First-principles data

We ran r²SCAN on Cu$_4$GaTi$_3$Ru$_4$O$_{24}$ [Immm] and found that its cell volume per atom is 10.2 Å³ per atom.
We ran r²SCAN on Ho$_2$Ge$_2$O$_7$ [P4$_1$2$_1$2] and found that its density is 6.87 g/cm^3 and its E$_{compound}$ − E$_{competing}$ phases is 12 meV atom⁻¹.
When a LaNiGa$_2$(131) slab [Cmcm] (ISPIN = 1) is calculated with r²SCAN, the E$_{vac}$ − E$_F$ is 3.55 eV.
We ran r²SCAN+rVV10 on wurtzite InSb [P63mc] and found that its cell volume per atom is 34.7 Å³ per atom. As measured, InSb (F-43m) has a volume of 33.98 Å³/atom (diffraction).
When Cu$_7$InAl$_6$O$_{14}$ [P6$_3$/m] is calculated with r²SCAN, the cell volume per atom is 10.4 Å³ per atom.
When the (001) surface of Y3GaS2 [Immm] is calculated with r²SCAN, the surface formation energy is 0.79 J m-2.
When AgMg$_2$InS$_4$ [I-42m] is calculated with HSE, the calculated smallest direct band-gap energy E$_g$,dir is 2.85 eV and the calculated E$_g$ (with SOC) is 2.84 eV.
We ran r²SCAN on MnO [P6$_3$/mmc] and found that its magnetic moment is 0.00 μB/atom.
When a rhombohedral NiSe(10-10) slab (slab: large) is calculated with r²SCAN, the r²SCAN adsorption energy of COOH is -0.41 eV, the r²SCAN adsorption energy of HCOO is 0.00 eV and the r2SCAN adsorption energy difference (COOH minus HCOO) is -0.41 eV.
When Bi$_4$GaGe$_4$O$_{14}$(AsO$_4$) [P1] is calculated with r²SCANh, the calculated bandgap energy is 3.32 eV.
We ran r²SCAN on a Pd$_2$GaSn$_3$(011) slab [Pcca] and found that its E$_{vac}$ − E$_F$ is 4.47 eV.
We ran r²SCAN on LuO(OH) [Pnma] and found that its density is 7.60 g/cm^3, its E$_{compound}$ − E$_{competing}$ phases is 18 meV atom⁻¹ and its cohesive energy of the solid is 5.91 eV per atom.
When InGaS$_2$ [R3m] is calculated with HSE, the calculated smallest direct band-gap energy E$_g$,dir is 1.94 eV and the calculated E$_g$ (with SOC) is 1.94 eV.
We ran r²SCAN on Cu$_2$MgGeO$_4$ [C2/m] and found that its ΔH$_f$ is -1.64 eV per atom.
When TaNbC$_2$ [I4$_1$/amd] (temperature: 1200, phases: crystal) is calculated with r²SCAN, the mean atomic volume of the crystalline phase from first-principles MD at 1200 K is 11.52 Å³ per atom.
When RuO4 [I-43m] is calculated with GGA-PBEsol, the ΔH$_f$ is -0.68 eV per atom. In experiments on RuO4 (phase not stated), the formation enthalpy is -239.3 kJ/mol.